DFT results

| Formula | Space group | Case | observed | Method | Remark | Result |
|---|---|---|---|---|---|---|
| MgRuSn₄ | I4/mcm | Zn substituting for Mg (Zn_Mg), 1 in 4 | - | rVV10 | doubtful: it includes the strain energy of another functional's geometry | energy of substitution 0.49 eV |
| (112̄0)-oriented In₃Al₂PAs₄ surface | R3m | 6.3 Å film | - | DFT (PBEsol) | - | electron affinity (EA) 4.60 eV |
| MgZnSi₂N₄ | Pc | - | - | BLYP | - | mean atomic volume 11.1 A^3/atom |
| NbSiC₂ | P6₃mc | neutral Si on the Nb site (Si_Nb), 32-atom cell, from the pure elements | - | DFT-LDA | doubtful | formation energy E_f -0.28 eV |
| columbite titania | - | neutral Ti vacancy (V_Ti), 24-atom cell | - | PW91 | - | net spin magnetization integrated over the cell 4 μ_B; highest spin magnetic moment among all atomic sites 0.641 μ_B |
| CoNiIn2 | P4/mmm | (110) surface, 8.6 Å film | - | DFT-LDA | - | net magnetic moment μ 0.06 μ_B/atom |
| hübnerite (manganese(II) tungstate) | - | - | volume = 11.58 Å³/atom (diffraction) | MACE-MPA-0 (machine-learned potential) | - | mean atomic volume 12.4 A^3/atom |
| ilmenite LN | - | - | LiNbO3 (R3c): shear modulus = 68 GPa, Young's modulus = 170 GPa | PBEsol+D3(BJ)-ATM | - | polycrystalline shear modulus in the Voigt-Reuss-Hill approximation 44.14 GPa; Young's modulus (Voigt–Reuss–Hill average) 114.8 GPa; stiffness matrix element C11 229.7 GPa; stiffness matrix element C12 114.3 GPa; stiffness matrix element C13 25.66 GPa; stiffness matrix element C33 136.3 GPa |
| (001)-oriented pyrite-type palladium diarsenide surface | - | 9.1 Å film | - | r2SCAN meta-GGA | doubtful: it includes the strain energy of another functional's geometry | surface energy σ 0.85 J/m² |
| Sc₃AlN₄ | P2₁/m | - | - | PET-MAD-S 1.6 (machine-learned potential) | - | formation enthalpy -1.98 eV/atom |
| KYF₂I₂ | R3m | - | - | DFT-LDA | doubtful: it includes the strain energy of another functional's geometry | formation enthalpy -2.63 eV/atom |
| (112̄0)-oriented TlNaF₂ surface | R3̄m | 5.2 Å film | - | HSE06@PBE | - | electron affinity (EA) 2.17 eV |
| Mo6PtAl | Pm-3 | - | - | DFT (PBE) | - | density of electronic states g(E) within roughly 0.4 eV on either side of the Fermi level 0.688 states/eV per atom |
| Fe3Al | Fm-3m | - | - | EAM (force field) | - | mean atomic volume 12.5 A^3/atom |
| TiCoNi₂Al₂ | Amm2 | - | - | PET-OMat-S (machine-learned potential) | - | mean atomic volume 12.6 A^3/atom |
| HfWCN | P3m1 | neutral C on the N site (C_N), 36-atom cell | - | r2SCAN meta-GGA | - | mean radial displacement of the defect's first coordination shell (positive outward) -0.004 Å; displacement d_max of the most displaced host atom 0.012 Å |
| In₂GaP₃ | P3m1 | neutral In on the Ga site (In_Ga), 24-atom cell, from the pure elements | - | DFT (PBEsol) | - | formation energy E_f 0.23 eV |
| (001)-oriented thorium dodecaboride surface | Fm3̄m | 3.8 Å film | - | r2SCAN+SOC | - | work function Φ 4.98 eV |
| (010)-oriented CoPt₂Al₂ surface | Imm2 | 5.6 Å film | - | DFT (PBE) | - | density of electronic states g(E) within roughly 0.2 eV on either side of the Fermi level 0.828 states/eV per atom |
| SnSi₇C₈ | R3m | - | - | TPSS | doubtful: it includes the strain energy of another functional's geometry | formation enthalpy -0.16 eV/atom |
| TiNb₂MoN₄ | P3̄m1 | - | - | PET-MAD-S 1.6 (machine-learned potential) | - | compression modulus 266 GPa |
| GaAl₃Sb₂As₂ | Amm2 | neutral interstitial Sb (Sbᵢ), 32-atom cell | - | DFT (PBEsol) | doubtful | net spin magnetization integrated over the cell 0.031 μ_B; highest spin magnetic moment among all atomic sites 0.007 μ_B |
| NaCaHSiO₄ | P2₁ | - | a = 5.708, b = 7.05, c = 5.469 Å (powder, diffraction, on the paper's own axes) | DFT (PBEsol) | - | length of lattice vector a 5.394 Å; b lattice parameter 7.029 Å; length of lattice vector c 5.463 Å; crystallographic density D_x 2.800 g/cm³; ⟨d_NN⟩ 1.632 Å; cell angle beta (conventional cell) 116.6 ° |
| K₂SbNbO₆ | Pmm2 | neutral Sb vacancy (V_Sb), 40-atom cell | - | DFT-LDA | doubtful | net spin magnetization integrated over the cell 4.956 μ_B |
| Ga₃AlO₆ | Cm | neutral interstitial O (Oᵢ), 30-atom cell, from the pure elements | - | r2SCAN+D3(BJ) | doubtful: it includes the strain energy of another functional's geometry | formation energy E_f 2.12 eV |
| 1T-PtSe2 | P-3m1 | neutral Se interstitial, under +2.4% of biaxial strain in the (0001) plane, 27-atom cell, Se-rich | - | PET-OMAD-S (machine-learned potential) | doubtful: it includes the strain energy of another functional's geometry | formation energy E_f 2.26 eV |
| NiSi2 | Fm-3m | - | - | AM05 | doubtful | density of electronic states g(E) within roughly 0.4 eV on either side of the Fermi level 0.325 states/eV per atom |
| alpha-SnO | P4/nmm | - | a = 3.796 Å (litharge type (B10)) | PBE+D3(BJ) | - | length of lattice vector a 3.837 Å; length of lattice vector c 4.741 Å |
| (010)-oriented NaCoF₄ surface | Cmmm | 3.6 Å film | - | PBEsol+U | - | electron affinity (EA) 5.99 eV |
| (112̄0)-oriented Pb₂SSe surface | R3̄m | 8.6 Å film | - | DFT (PBE) | - | ionization potential 4.69 eV |
| TaMoN₂ | - | (101̄0) slab, about 8 Å thick | - | DFT (PBEsol) | - | density of electronic states g(E) within roughly 0.2 eV on either side of the Fermi level 0.463 states/eV per atom |
| In₃AlO₆ | R3 | neutral Al vacancy (V_Al), 40-atom cell | - | vdW-DF-C09 | - | calculated largest gap near E_F 1.659 eV; calculated occupied-unoccupied gap 0.000 eV |